Computed values

[PET-OMat-S (machine-learned potential)] CaRhSiN [P4/nmm]: enthalpy of formation = -1.08 eV per atom
[SevenNet-l3i5 (machine-learned potential)] L12 Ir3Ti [Pm-3m, #221]: mean atomic volume = 14.6 Å^3/atom [measured: volume = 14.21 Å³/atom (diffraction)]
[r2SCAN] CaCoAuSi2 [I-4m2]: net magnetization = 0.28 μB per atom
[PBEsol] Sb3TeS [P2/m], 1 + 1 superlattice: calculated energy gap = 0.00 eV
[r2SCAN] Cu3CoCd4 [P4/mmm, #123] (remark: doubtful): mean atomic volume = 15.7 Å^3/atom
[WC] Pt3TaMg2 [P4/mmm, #123]: density of states within about 0.4 eV of the Fermi energy = 0.416 states/eV per atom
[LDA] Ga4ScHf [Pmmm, #47], 1 + 1 superlattice: density of states within about 0.4 eV of the Fermi energy = 0.324 states/eV per atom
[PBEsol] HfCrC2 [I41/amd, #141]: C44 = 101.1 GPa, highest phonon frequency at q = 0 for the cell used in the calculation = 687.1 1/cm, Voigt-Reuss-Hill Poisson ratio ν_VRH = 0.260, v_L (polycrystal) = 6.386 km/s, polycrystalline shear wave velocity = 3.635 km/s, Θ_D (elastic) = 551.3 K